- monoclinic IrV2HfO8 in C2/m: PET-OMat-S (machine-learned potential) (remark: without LO-TO splitting) highest phonon wavenumber at q = 0 (without LO–TO splitting) 752 cm^-1
- monoclinic PdPt3Ge2Si2 in Pm, +0.8% strain applied along the [100] axis: r2SCAN maximum first-shell Pd–neighbour separation r_max 2.951 Å, ⟨ε⊥⟩ -0.260 %
- trigonal VMnP2 in P-3m1: PBE total magnetic moment per atom 0.4 μB per atom
- rhombohedral ordered Cd0.4Zn0.6S0.6Se0.4 in R3m, under uniaxial strain of +3% in the [0001] direction, other dimensions fixed: r2SCANh calculated Eg (direct) 2.124 eV
- rhombohedral Al6As in R-3m: PET-OMAD-S (machine-learned potential) mean atomic volume 25 Å³/atom
- monoclinic PtWS2Se2 in C2/m, at a pressure of 3 GPa: r2SCAN electronic DOS in a window of about ±0.2 eV centered on the Fermi energy 0.426 states/eV per atom
- rhombohedral Au3AgSe2 in R-3m: r2SCAN mean atomic volume 20 Å³/atom
- stannite CZTSe, -2% strain applied along the [001] axis: PBEsol calculated VBM–CBM gap 0.0 eV [experiment: unstrained Cu2ZnSnSe4 (tetragonal, I-4): band gap 1.0 eV]
- Ni3Cu3Sn2 in R3m, at 10 GPa: PBE electronic DOS in a window of about ±0.2 eV centered on the Fermi energy 0.427 states/eV per atom
- rhombohedral Mn3CoLi2O8 in R3m: PBEsol+U total magnetic moment per atom 0.4 μB per atom
- rhombohedral ordered CdSe0.4Te0.6 in R3m: PBE formation enthalpy -0.6 eV per atom
- orthorhombic Ru2SrPbO6 in Imm2, lattice parameters set to BaSrRu2O6 values: PBEsol electronic DOS in a window of about ±0.2 eV centered on the Fermi energy 0.546 states/eV per atom, degree of spin polarisation around EF -21.22 %, largest on-site spin moment 1.159 Bohr magnetons
- tetragonal YNbO4 (yttrium niobate) in I4_1md: MS2 calculated VBM–CBM gap 3.0 eV [experiment: YNbO4 (monoclinic fergusonite, C2/c): band gap 4.55 eV (powder, UV-vis diffuse reflectance)]
- tetragonal strontium zirconate: PBEsol total-energy difference E − E_Imma 5.43 meV atom⁻¹
- Sb2AlP2As in P3m1: r2SCAN+D4 electronic DOS in a window of about ±0.2 eV centered on the Fermi energy 0.089 states/eV per atom
- CdI2 (cadmium iodide), 2D form: PBEsol electron affinity 3.8 eV
- cubic VN (vanadium nitride) in Fm-3m, at a pressure of 9 GPa: revPBE calculated VBM–CBM gap 0.0 eV [experiment: VN (NaCl type, Fm-3m) at ambient pressure: band gap 0 eV (a metal, no gap)]
- LaRu3Si2 in P6/mmm, at 8 GPa: r2SCAN (remark: doubtful: it relaxed to a cell whose proportions differ from the given one's by over 8%) mean atomic volume 16 Å³/atom [experiment: LaRu3Si2 (P63/m) at ambient pressure: volume 16.55 Å³/atom (diffraction)]
- trigonal ordered Hg0.5Zn0.5S0.5Te0.5 in P3m1, at a pressure of 6 GPa: SevenNet-0 (machine-learned potential) (remark: without LO-TO splitting) highest phonon wavenumber at q = 0 (without LO–TO splitting) 284 cm^-1
- rhombohedral MoTa in R-3m: PBEsol mean atomic volume 16 Å³/atom
- rhombohedral WVNb3C5 in R3m: r2SCAN mean atomic volume 11 Å³/atom
- trigonal TaAlC2 in P3m1: PBEsol formation enthalpy 0.0 eV per atom
- cubic ordered CdSe0.25S0.75 in P-43m: PBEsol (remark: doubtful) mean high-frequency relative permittivity 7.071, directionally averaged long-wavelength refractive index 2.659 [experiment: CdSe0.25S0.75 (alloy, P63mc): refractive index 2.32 (film, transmission)]
- 4H-zinc sulfide: SevenNet-l3i5 (machine-learned potential) softest optical mode frequency at q = 0 (negative if unstable) 55.33 cm^-1